Formula & Symmetry & Case & Functional & Remark & Result & experiment \\
\hline
Na3TaS2Se2 & Fmm2 & - & vdW-DF2 & - & computed band gap 1.76 eV & - \\
KAgMgSeS & P-1 & - & r²SCAN+D3(BJ) & doubtful & hole mass (harmonic mean over directions) 0.716 m_e & - \\
Zn₂CdGe₃As₆ & C2 & - & SevenNet-0 (machine-learned potential) & - & formation energy -0.14 eV/atom & - \\
InAl4As4P & R3m & - & HSEsol & - & computed band gap 1.43 eV & - \\
TaFeCoSi & F-43m & - & GGA-PBEsol & - & lowest optical phonon at the zone centre (negative if imaginary) 195.6 cm⁻¹ & - \\
BeCdSi₂P₄ & I-4 & - & r²SCAN & - & mean electron effective mass 0.34 m_e & - \\
Ba3Mg2As4 & C2/m & - & GAM & - & formation energy -0.56 eV/atom & - \\
wurtzite GaN & P63mc & - & DFT-LDA & - & computed band gap 2.09 eV & band gap = 3.5 eV (wurtzite) \\
CsKH2I4 & I422 & at 1 GPa & r²SCAN & - & lowest optical phonon at the zone centre (negative if imaginary) 18.13 cm⁻¹ & - \\
ordered Hf₀.₇₅Ti₀.₂₅O₂ & P-43m & - & GGA-PBEsol & - & Poisson's ratio (Hill average) 0.391; longitudinal speed of sound in a polycrystal 5.814 km/s; transverse speed of sound in a polycrystal 2.462 km/s; elastic Debye temperature 378.4 K & - \\
Au₂InAlS₂Se₂ & C2 & - & HSE & - & computed smallest direct gap 2.710 eV & - \\
half-Heusler TiCoAs & - & - & PET-OMAD-S (machine-learned potential) & - & volume 14.2 Å³/atom & - \\
ordered In₁.₅Al₀.₅Te₃ & Cm & - & r²SCAN+D3(BJ) & - & formation energy -0.40 eV/atom & - \\
half-Heusler TiPtGe & F-43m & +1.5% (110) biaxial strain & GGA-PBEsol & - & static dielectric constant 24.7 & - \\
NbIn2 & P4/mmm & - & HSE & - & bulk modulus 103 GPa & - \\
La₆Cu₃Ni & Amm2 & uniaxial [010] strain of +1% & r²SCAN & - & lattice constant a 5.119 Å; lattice constant b 5.197 Å; lattice constant c 20.18 Å; density 6.700 g/cm³; mean distance to the nearest neighbour 3.063 Å; shortest distance from Ni to its first shell of neighbours 3.004 Å & - \\